Computed values

Formula, Symmetry, Case, Method, Remark, Result, experimental value
Ba3TiS5, I4/mcm, electrons, HSE06 with spin–orbit coupling, -, "Seebeck coefficient (1e+18 cm⁻³ doping, 900 K) -714 μV K⁻¹; Seebeck coefficient (1e+19 cm⁻³ doping, 900 K) -516 μV K⁻¹; Seebeck coefficient (1e+20 cm⁻³ doping, 900 K) -318 μV K⁻¹; Seebeck coefficient (1e+21 cm⁻³ doping, 900 K) -118 μV K⁻¹", -
Sr2MnO4, I4/mmm, -, r²SCAN+U, -, pressure shift rate of the highest-frequency vibrational mode 5.2 cm-1/GPa; Grueneisen coefficient of the highest-lying vibrational mode 1.35; min. Grüneisen γ (modes ≥ 50 cm-1) 1.17; bulk modulus 138 GPa, "bulk modulus = 129 GPa (layered perovskite, quoted from earlier high-pressure experiment)"
AgCrTe2, R3m, -, r²SCAN+rVV10, -, phonon band center 124 cm^-1; Debye temp. (from avg. phonon frequency) 238 K; largest gap in the vibrational density of states (VDOS) 31 cm^-1; ZPE 23.1 meV/atom; specific isochoric heat capacity c_v at T = 298 K 0.232 J/g·K, -
RbSnIO6, P6_322, hole-type charge carriers, r²SCAN with spin–orbit coupling, "The holes are so heavy that they may hop rather than move in bands, which the calculation assumes", "Seebeck coefficient (1e+18 cm⁻³ doping, 600 K) 815 μV K⁻¹; Seebeck coefficient (1e+19 cm⁻³ doping, 600 K) 617 μV K⁻¹; Seebeck coefficient (1e+20 cm⁻³ doping, 600 K) 419 μV K⁻¹; Seebeck coefficient (1e+21 cm⁻³ doping, 600 K) 222 μV K⁻¹", -
InAlO3, R-3, holes, r²SCAN with spin–orbit coupling, -, "Seebeck coefficient (1e+18 cm⁻³ doping, 600 K) 846 μV K⁻¹; Seebeck coefficient (1e+19 cm⁻³ doping, 600 K) 648 μV K⁻¹; Seebeck coefficient (1e+20 cm⁻³ doping, 600 K) 450 μV K⁻¹; Seebeck coefficient (1e+21 cm⁻³ doping, 600 K) 256 μV K⁻¹", -
indium monotelluride (InTe), R3m, -, r²SCAN+rVV10, -, average self-force constant of In 109 N/m; average self-force constant of Te 96 N/m, -
cubic nickel oxide, -, -, PBEsol+U, without LO-TO splitting, highest phonon wavenumber at q = 0 (without LO–TO splitting) 384 cm^-1, "highest zone-centre phonon = 399 cm⁻¹ (at room temperature, by infrared reflectivity, on a single crystal)"
rhombohedral LaOF, R-3m, F 1s core level, HSE, -, core-level binding energy referenced to the VBM 681.31 eV, -
shandite-type Pd3Pb2S2, -, hole-type charge carriers, r²SCAN with spin–orbit coupling, "The undoped crystal's own electrons and holes change the coefficient by 10 μV/K or more up to 10²¹ per cm³ at 300 K, up to 10²¹ at 600 K and up to 10²¹ at 900 K, and the second set's often at heavier doping and lower temperature too. Those values, of which some even have their sign reversed, hang on the overlap, and on giving electrons and holes the same relaxation time. r2SCAN can close a real gap", "Seebeck coefficient (1e+18 cm⁻³ doping, 900 K) -38 μV K⁻¹; Seebeck coefficient (1e+19 cm⁻³ doping, 900 K) -38 μV K⁻¹; Seebeck coefficient (1e+20 cm⁻³ doping, 900 K) -35 μV K⁻¹; Seebeck coefficient (1e+21 cm⁻³ doping, 900 K) -4 μV K⁻¹", -
BaScF5, C2/c, holes, r²SCAN with spin–orbit coupling, "The holes are so heavy that they may hop rather than move in bands, which the calculation assumes", "Seebeck coefficient (1e+18 cm⁻³ doping, 900 K) 930 μV K⁻¹; Seebeck coefficient (1e+19 cm⁻³ doping, 900 K) 732 μV K⁻¹; Seebeck coefficient (1e+20 cm⁻³ doping, 900 K) 534 μV K⁻¹; Seebeck coefficient (1e+21 cm⁻³ doping, 900 K) 336 μV K⁻¹", -
BiSb3S6, P2_1/m, hole-type charge carriers, r²SCAN with spin–orbit coupling, "The undoped crystal's own electrons and holes change the coefficient by 10 μV/K or more up to 10¹⁹ per cm³ at 900 K, and the second set's often at heavier doping and lower temperature too. Those values hang on the gap, and on giving electrons and holes the same relaxation time. r2SCAN usually makes a gap too narrow. HSE06 gives these bands a gap of 1.24 eV", "Seebeck coefficient (1e+18 cm⁻³ doping, 300 K) 607 μV K⁻¹; Seebeck coefficient (1e+19 cm⁻³ doping, 300 K) 409 μV K⁻¹; Seebeck coefficient (1e+20 cm⁻³ doping, 300 K) 214 μV K⁻¹; Seebeck coefficient (1e+21 cm⁻³ doping, 300 K) 25 μV K⁻¹", -
Mg(NO3)2, Pa-3, -, r²SCAN, -, shortest N–O distance 1.25 Å; shortest Mg–O distance 2.09 Å, -
In2Te2S, C2/m, -, HSE06 with spin–orbit coupling, -, "conductivity-to-relaxation-time ratio (undoped, most conductive direction, 900 K) 0.00022 ×10¹⁸ per Ω m s; intrinsic conductivity per relaxation time σ/τ at 900 K along the second most conductive axis 5.3e-05 ×10¹⁸ per Ω m s; lowest principal conductivity over scattering time at 900 K without doping 2.3e-05 ×10¹⁸ per Ω m s", -
terbium formate (Tb(HCO2)3), R3m, -, r²SCAN, -, vibrational free energy at 50 K 156 meV/atom; vibrational free energy at 100 K 155 meV/atom; vibrational free energy at 200 K 147 meV/atom; vibrational free energy at 298 K 134 meV/atom; vibrational free energy at 600 K 69 meV/atom; vibrational free energy at 1000 K -60 meV/atom, -
niobium oxytrichloride (NbOCl3), P-42_1m, -, r²SCAN+rVV10, -, specific isochoric heat capacity c_v at T = 298 K 0.503 J/g·K, -
BiAlO3, R3m, electrons as charge carriers, r²SCAN with spin–orbit coupling, -, "Seebeck coefficient (1e+18 cm⁻³ doping, 300 K) -478 μV K⁻¹; Seebeck coefficient (1e+19 cm⁻³ doping, 300 K) -281 μV K⁻¹; Seebeck coefficient (1e+20 cm⁻³ doping, 300 K) -107 μV K⁻¹; Seebeck coefficient (1e+21 cm⁻³ doping, 300 K) -27 μV K⁻¹", -